Calculated properties

Calculations on N substituting for O (site 1 of 3) in BaSrTa2O6 (P4/mmm) (1 in 24) with DFT-r2SCAN yield a lattice constant a of 4.054 Å, a c of 8.161 Å, an average of the 2 shortest interatomic distances from the doping site of 1.952 Å and a volume change per atom of 0.107 %.

Calculations on C at the N position (site 4 of 4) in Al3N2P (#156) (25% C substitution) with DFT-r2SCAN yield a lattice constant a of 3.291 Å, a c of 17.08 Å, an average of the 4 shortest interatomic distances from the doping site of 1.941 Å and a volume change per atom of 0.945 %.

With DFT-r2SCAN, we obtain for Zn at the Al position (site 2 of 2) in Al2InN3 (#36) (1 out of 8) a lattice constant a of 3.233 Å, a b-axis lattice constant of 17.29 Å, a c of 5.175 Å, an average of the 4 shortest interatomic distances from the doping site of 2.018 Å and a volume change per atom of 1.259 %.

With DFT-r2SCAN, we obtain for Cu at the Mg position in ordered Mg0.25Zn0.75O (#156) (1 out of 4) a lattice constant a of 3.252 Å, a c of 10.35 Å, an average of the 4 shortest interatomic distances from the doping site of 1.980 Å and a volume change per atom of -0.086 %.

With DFT-PBEsol, we obtain for a (100) film of O2Zr (roughly 8 angstroms thick) a lattice constant a of 3.570 Å, a b-axis lattice constant of 3.570 Å, a ⟨d_NN⟩ of 2.019 Å and a geometric thickness (center to center of the outermost atoms) of 7.188 Å.

With DFT-PBE, we obtain for Li3PS2Se2 (#42) a lattice constant a of 8.160 Å, a b-axis lattice constant of 8.188 Å and a c of 10.34 Å.

Calculations on PbZrS3 (Pnma) with DFT (LDA) yield a lattice constant a of 8.817 Å, a b-axis lattice constant of 3.715 Å, a c of 13.58 Å, a ρ of 5.892 g/cm^3, a ⟨d_NN⟩ of 2.552 Å and an average distance between Zr and its 6 nearest neighbours of 2.533 Å. Experimentally, PbZrS3 (Pnma) has a = 9.013, b = 3.766, c = 13.924 Å (diffraction, on the paper's own axes).

Calculations on ordered Sn0.8Ge0.2Se0.2Te0.8 (#160) with DFT-PBEsol yield a lattice constant a of 4.338 Å and a c of 53.66 Å.

With DFT-PBE, we obtain for Te at the As position (next to 4 Ga) in AlAs2Ga2N (#44) (1 out of 10) a lattice constant a of 3.737 Å, a b-axis lattice constant of 3.882 Å, a c of 15.83 Å, an average of the 4 shortest interatomic distances from the doping site of 2.655 Å and a volume change per atom of 2.292 %.

Calculations on hcp Tl with DFT-PBEsol yield a lattice constant a of 3.429 Å, a c of 5.536 Å, a ρ of 12.04 g/cm^3, a ⟨d_NN⟩ of 3.403 Å and a separation of the closest pair of atoms of 3.403 Å. In experiments on it, a = 3.457, c = 5.525 Å (hcp, 291 K) and the density is 11.85 g/cm³ (hex).

Calculations on I substituting for Te (next to 4 Cd) in MgCdZnTe3 (P3m1) (1 in 18) with DFT-r2SCAN yield a lattice constant a of 4.527 Å, a c of 22.33 Å, an average of the 4 shortest interatomic distances from the doping site of 3.036 Å and a volume change per atom of 1.537 %.

With DFT-PBEsol, we obtain for Fe5Ti3 (#229) a lattice constant a of 5.762 Å.

With DFT-PBE, we obtain for γ-N4Si3 (#227) a lattice constant a of 7.810 Å. Experiment gives it a = 7.738 Å (cubic spinel (gamma), powder, quoted from earlier experiment).

Calculations on Sb at the In position (next to 6 Te) in In4Te3 (#166) (1 out of 16) with DFT-r2SCAN yield a lattice constant a of 4.393 Å, a c of 38.90 Å, an average of the 6 shortest interatomic distances from the doping site of 3.142 Å and a volume change per atom of 0.888 %.

Calculations on Zn at the Ga position in Cd2CuGaSe4 (#121) (1 out of 4) with DFT-PBE yield a lattice constant a of 5.880 Å, a c of 12.01 Å, an average of the 4 shortest interatomic distances from the doping site of 2.491 Å and a volume change per atom of -0.335 %.

Calculations on C4TaZr3 (#221) with DFT-PBEsol yield a lattice constant a of 4.603 Å.

With DFT-PBEsol, we obtain for RhPtO4 (Cmmm) a lattice constant a of 6.337 Å, a b-axis lattice constant of 6.379 Å, a c of 3.128 Å, a ρ of 9.506 g/cm^3, a ⟨d_NN⟩ of 1.960 Å and a separation of the closest pair of atoms of 1.957 Å.

Calculations on S7SeSn3Ti (#8) with DFT-r2SCAN yield a lattice constant a of 12.55 Å, a b-axis lattice constant of 7.455 Å and a c of 7.241 Å.

With DFT-r2SCAN, we obtain for Se at the As position in AlAsGa2P2 (#156) (1 out of 4) a lattice constant a of 3.936 Å, a c of 9.534 Å, an average of the 4 shortest interatomic distances from the doping site of 2.531 Å and a volume change per atom of 0.812 %.

With DFT-PBEsol, we obtain for Zn5S4Se (R3m) a lattice constant a of 3.827 Å, a c of 47.01 Å, a ρ of 4.463 g/cm^3, a ⟨d_NN⟩ of 2.331 Å and a separation of the closest pair of atoms of 2.312 Å.

With DFT (LDA), we obtain for vanadium at the Hf position in Ba3Hf2O9Zr (#123) (1 out of 4) a lattice constant a of 4.095 Å, a c of 12.24 Å, an average of the 6 shortest interatomic distances from the doping site of 1.960 Å and a volume change per atom of -2.710 %.

Calculations on ordered LaGe0.5Si0.5 (#38) with DFT-PBE yield a lattice constant a of 4.066 Å, a b-axis lattice constant of 4.598 Å and a c of 11.32 Å.

Calculations on P substituting for S (site 4 of 4) in Cu6Hg3As4S12 (R3) (1 in 12) with DFT-PBEsol yield a lattice constant a of 13.62 Å, a c of 9.245 Å, an average of the 4 shortest interatomic distances from the doping site of 2.297 Å and a volume change per atom of 0.175 %.

Calculations on Ge2W (#139) with DFT-PBEsol yield a lattice constant a of 3.305 Å, a c of 8.192 Å, a ρ of 12.22 g/cm^3, a ⟨d_NN⟩ of 2.675 Å and a separation of the closest pair of atoms of 2.667 Å. When it is measured, a = 3.32, c = 8.192 Å (MoSi2 type, Ge-rich limit of homogeneity range, quenched from 77 kbar synthesis, X-ray powder diffraction) and the density is 12.1 g/cm³ (MoSi2 type, X-ray density, Ge-rich limit of homogeneity range, X-ray powder diffraction).

Calculations on CdIn2O4 (#141) with DFT-PBE yield a lattice constant a of 6.599 Å and a c of 9.330 Å.

Calculations on N at the O position (next to 1 Mg and 3 Zn) in ordered Mg0.5Zn0.5O (#156) (5.56% N doping, +2.4% biaxial strain in the (0001) plane) with DFT-PBE yield a lattice constant a of 3.379 Å, a c of 5.057 Å, an average of the 4 shortest interatomic distances from the doping site of 2.028 Å and a volume change per atom of -0.127 %.

Calculations on Ge6SiSn5 (#157) with DFT-r2SCAN yield a lattice constant a of 7.352 Å and a c of 7.005 Å.

With PBE+D3(BJ), we obtain for LaNdTe6 (#38) a lattice constant a of 4.356 Å, a b-axis lattice constant of 4.361 Å, a c of 25.77 Å, a ρ of 7.115 g/cm^3, a ⟨d_NN⟩ of 3.146 Å and a mean spacing of neighbouring layers of 12.88 Å.

With DFT-PBE, we obtain for ordered In0.5Ga0.25Al0.25N (#82) a lattice constant a of 4.778 Å and a c of 9.366 Å.

With DFT-PBE, we obtain for ordered Sc0.5Al0.5N (#156) a lattice constant a of 3.317 Å and a c of 15.83 Å.

Calculations on AlCuTe2 (#166) with DFT-PBE yield a lattice constant a of 4.012 Å, a c of 19.54 Å, a ρ of 6.323 g/cm^3, a ⟨d_NN⟩ of 2.823 Å and a separation of the closest pair of atoms of 2.815 Å. Experiment gives AlCuTe2 (chalcopyrite, I-42d) a density of 5.5 g/cm³.

With PBE+D3(BJ), we obtain for InS (P-6m2) a lattice constant a of 3.880 Å and a c of 16.07 Å.